Q: What does HSE03 give for fct CoPt (remark: doubtful: the run may have ended in a false, metastable or unconverged electronic or spin state)?
A: The net magnetization is 1.3 μB/atom.
In experiments on it, the net moment is 1.2 μB/atom.

Q: What does r²SCANh give for ZnSiP₂ in Pna2₁?
A: The calculated minimum direct energy gap is 2.306 eV and the median optical transition energy is 5.431 eV.
Measurements on ZnSiP2 (chalcopyrite, I-42d) find a smallest direct gap of 2.98 eV (A transition, pseudodirect material).

Q: What does RPA@r²SCAN give for NaScRuH6 in F-43m (remark: doubtful: it includes the strain energy of another functional's geometry)?
A: The ΔHf is -0.4 eV atom⁻¹.

Task: estimate the CHGNet 0.3.0 (machine-learned potential) result for Ca₆VSO₇ in F4̄3m.
Answer: volume per atom 16 A^3/atom

Task: estimate the TM result for MoCu in Pmma.
Answer: volume per atom 14 A^3/atom

Q: What does PET-OMat-S (machine-learned potential) give for MoSbF₆ in P3̄ (remark: not the ground state)?
A: The transverse sound velocity vt of the polycrystalline aggregate is 1.987 km s⁻¹ and the Debye temperature from elastic constants is 245.1 K.

Task: estimate the HSE06 hybrid DFT result for Pb₆CdSnSe₈ in P2/m (-1.5% [100] uniaxial strain).
Answer: calculated minimum direct energy gap 0.450 eV, strain-induced change in total energy 1.152 meV per atom and applied uniaxial stress (σ > 0 for tension) -0.838 GPa

Task: estimate the DFT (PBEsol) result for ordered Cd₀.₅Zn₀.₅Se₀.₂₅Te₀.₇₅ in Pmm2.
Answer: ΔHf -0.4 eV atom⁻¹